formula; symmetry; case; method; remark; average volume per atom [Å^3/atom]; expt.
3C-GaP; -; -; PBE; -; 20.9; volume = 20.24 Å³/atom (diffraction)
TaWMo; Fmm2; -; PET-OMat-S (machine-learned potential); -; 16.6; -
wurtzite CdSe; P6_3mc; -; PBE+D3(BJ); -; 28.8; volume = 28.05 Å³/atom (diffraction)
MgGe2Sn3O6; P4mm; -; rev-vdW-DF2; -; 16.7; -
MoSSe; P6_3mc; -; GFN1-xTB (tight binding); doubtful: it relaxed to a cell whose proportions differ from the given one's by over 8%; 18.9; -
AlBN2; R3m; -; SCAN; -; 8.2; -
Ni2AuSn; P4/mmm; (001) in-plane biaxial strain of +3.6%; PBE; -; 15.1; -
CoPd2NiGe4; Pm; ε_[001] = +1.5%, uniaxial; LDA; -; 14.1; -
RbKNiO2; C2/c; -; PBE+U; -; 19.4; -
Zn2Sn2C3; R3m; -; PET-OMat-S (machine-learned potential); -; 14.9; -
ZrTi3O8; P2; pressurized to 10 GPa; PBEsol; -; 10.1; -
PbNiCl4; C2/m; -1.5% biaxial strain in the (100) plane; rev-vdW-DF2; -; 23.7; -
CdZnSSe; P3m1; -1.6% uniaxial strain along [0001]; PBEsol; -; 23.4; -
Ge3Si; P3m1; -; r2SCAN; -; 22.0; -
hexagonal Ge2Bi2Te5; P-3m1; -1% biaxial strain in the (0001) plane; LDA; -; 28.8; -
Cs2AuPBr6; P4/mmm; -; PBEsol; -; 30.4; -
ZrTe2; P-3m1; (0001) in-plane biaxial strain of +1%; LDA; -; 28.6; -
Cu4InBi; P-6m2; pressurized to 8 GPa; MACE-MPA-0 (machine-learned potential); -; 15.7; -
W3Mo5N8; P3m1; (0001) in-plane biaxial strain of +2%; PET-OMat-S (machine-learned potential); -; 10.4; -
Hf2SnO6; P-3m1; at 2.5 GPa; PET-MAD-S 1.6+D3(BJ) (machine-learned potential); -; 10.6; -
Hf3CN2; C2/m; -; LDA; -; 11.5; -
Nb3Mo3C4; P4mm; pressurized to 7.5 GPa; PET-OMAD-S (machine-learned potential); -; 11.7; -
Ag5F3I2; Immm; at 1.5 GPa; LDA; -; 17.6; -
fluorite-type TbO2; -; -; PBE; -; 12.7; volume = 11.81 Å³/atom (diffraction)
In2Si2O7; C2/m; +2.4% uniaxial strain along [100]; PBEsol; -; 12.2; unstrained In2Si2O7 (C2/m): volume = 11.89 Å³/atom (300 K, diffraction)
TiSiC2; P3m1; (0001) in-plane biaxial strain of +1%; MACE-MPA-0 (machine-learned potential); -; 12.0; -
La3ScO6; R-3; (11-20) in-plane biaxial strain of -1%; PBE; -; 16.6; -
MoRuN; I-4m2; at 12 GPa; PBE; -; 11.4; -
Nb; Im-3m; +2% biaxial strain in the (001) plane; SevenNet-l3i5 (machine-learned potential); -; 18.6; unstrained Nb (Im-3m): volume = 18.07 Å³/atom (diffraction)
ZrS; P4/nmm; -; PBEsol; -; 17.3; volume = 19.88 Å³/atom (diffraction)
tetragonal SrZrO3; -; ε_[110] = -3%, uniaxial; MACE-MPA-0 (machine-learned potential); -; 14.2; unstrained SrZrO3 (Pnma): volume = 13.79 Å³/atom (diffraction)
In6Se7; P2_1/m; (100) in-plane biaxial strain of -2.25%; PBEsol; -; 24.7; unstrained In6Se7 (P21): volume = 25.55 Å³/atom (diffraction)